DFT results

Compound, Space group, System, Theory, V/N [Å³ per atom], measured
CsRbSnI6, F-43m, -, PET-OMat-S (machine-learned potential), 48, -
Ti₂P₄Se, P6̄m2, -, PW91, 23, -
PtNi₂Cu₄, R3m, uniaxial strain ∥ [0001]: +2%, EAM (force field), 12, -
ordered AgCl₀.₅I₀.₅, R3̄m, -, RPBE, 28, -
Si₃C₅, P4̄3m, -, PET-MAD-S 1.6 (machine-learned potential), 9, -
In₂GaAlN₄, Pm, uniaxial strain ∥ [010]: +1%, r2SCAN, 13, -
CrNaO₂, R3̄m, at 10 gigapascals, PBEsol, 11, -
yavapaiite-type BaSnP₂O₈, -, uniaxial strain ∥ [001]: +2.4%, r2SCAN+D3(BJ)-ATM, 14, "unstrained BaSnP2O8 (C2/m): volume 14.13 Å³/atom (293 K, diffraction)"
MoRu₂Al, Fm3̄m, -, r2SCAN+rVV10, 14, -
Sb2Te3, R-3m, -1% biaxial strain in the (0001) plane, PET-MAD-S 1.6+D3(BJ) (machine-learned potential), 33, unstrained Sb2Te3 (R-3m): volume 31.24 Å³/atom (diffraction)
PbH₂ (lead dihydride), P4₁2₁2, -, LAK, 19, -
Sr₂NbTiO₆, P4/mmm, uniaxial strain ∥ [001]: +0.8%, PET-MAD-S 1.6 (machine-learned potential), 13, -
FeCo2Ni3, C2/m, -, PBEsol, 11, -
ordered Sn₀.₅Si₀.₅O₂, P2, -, PBEsol, 14, -
Na3TaO8, I-42m, -, LDA, 11, -
MgTi2S2Se2, C2/m, -, SevenNet-0 (machine-learned potential), 19, -
FeCrSiGe, P2₁, under biaxial strain of -0.5% in the (100) plane, PBEsol, 12, -
HfWN₂, P6̄m2, at 7.5 gigapascals, PBEsol, 10, -
WZ indium phosphide, -, at 0.5 gigapascals, PBEsol, 25, InP (F-43m) at ambient pressure: volume 25.03 Å³/atom (diffraction)
Pb₂BiNbO₆, P4/mmm, -, PBEsol, 15, -
In₆AlGaS₈, Amm2, under biaxial strain of -1.2% in the (010) plane, r2SCAN, 26, -
half-Heusler TiCoAs, -, -, r2SCAN+rVV10, 14, -
Ni₂GaAs, Pmc2₁, under biaxial strain of +1% in the (001) plane, PBEsol, 13, -
MgGeO3, C2/c, -, MACE-MPA-0 (machine-learned potential), 12, "volume 10.88 Å³/atom (293 K, diffraction)"